Simulation summary

- Sr2Ca6Mn8O21 (space group P1): r²SCAN+U volume 11.9 Å³ per atom
- Hf10VSb5 (space group I422): r2SCAN volume 21.1 Å³ per atom
- B18H16S2 (space group P21/c): r²SCAN+rVV10 volume 10.2 Å³ per atom; vs experiment: volume = 10.87 Å³/atom (diffraction)
- CsLiCoI4 (space group P21/m): r²SCAN+U+rVV10 volume 38.2 Å³ per atom
- C17H17BrO4 (space group P-1): r²SCAN+rVV10 volume 9.9 Å³ per atom
- MgTeO4 (space group Pbcn): r2SCAN volume 11.4 Å³ per atom
- SrFePuO6 (space group P-31c): r²SCAN+U volume 14.7 Å³ per atom
- Li3ReH6 (space group Cmc21): r2SCAN volume 7.8 Å³ per atom
- Ru4Al13 (space group C2/m): r2SCAN volume 15.2 Å³ per atom
- Nb4ZnSnC2 (space group P-6m2): r2SCAN volume 15.2 Å³ per atom
- Y4RuGa (space group C2/c): r2SCAN volume 26.5 Å³ per atom
- BaSrMgGa (space group F-43m): r2SCAN volume 34.8 Å³ per atom
- W3CoB3 (space group Cmcm): r2SCAN volume 10.2 Å³ per atom; vs experiment: volume = 10.24 Å³/atom (diffraction)
- gallium fluoride (space group Pm-3m): r2SCAN volume 13.3 Å³ per atom; vs experiment: GaF3 (R-3c): volume = 11.77 Å³/atom (293 K, diffraction)
- Rb2MnBrCl5 (space group I4mm): r²SCAN+U+rVV10 volume 26.6 Å³ per atom
- Cu5AgAl6 (space group P2/m): r2SCAN volume 13.6 Å³ per atom
- Mg6Ag10Zn (space group P-31m): r2SCAN volume 18.1 Å³ per atom
- MgNb4Rh5 (space group P4/mmm): r2SCAN volume 15.5 Å³ per atom
- Bi14WO24 (space group I4/m): r2SCAN volume 16.4 Å³ per atom
- SrFeCoSi2 (space group I-4m2): r2SCAN volume 17.0 Å³ per atom
- CeNpSe2S (space group Cmcm): r²SCAN+rVV10 volume 26.8 Å³ per atom
- Ra2La(CO3)3F (space group P21/m): r2SCAN volume 14.3 Å³ per atom
- Sc5HfCo6 (space group Cmmm): r2SCAN volume 15.5 Å³ per atom
- TlCrTeO6 (space group P-31c): r2SCAN volume 12.1 Å³ per atom
- CaLa2Sn (space group P4/mmm): r2SCAN volume 32.1 Å³ per atom
- Ca3Fe2Re2O12 (space group P1): r²SCAN+U volume 11.9 Å³ per atom
- Rh2Sb (space group Fm-3m): r2SCAN volume 17.9 Å³ per atom; vs experiment: Rh2Sb (Pnma): volume = 15.89 Å³/atom (diffraction)
- Ba2MgAu3Bi4 (space group P-4m2): r²SCAN+rVV10 volume 29.0 Å³ per atom
- BaMgSbH (space group P3m1): r²SCAN+rVV10 volume 25.3 Å³ per atom
- CsCdAlCl6 (space group P312): r²SCAN+rVV10 volume 30.9 Å³ per atom
- VNi2Ir2 (space group C2/m): r2SCAN volume 12.5 Å³ per atom
- Sr2AgAu4Al3 (space group P-4m2): r2SCAN volume 21.8 Å³ per atom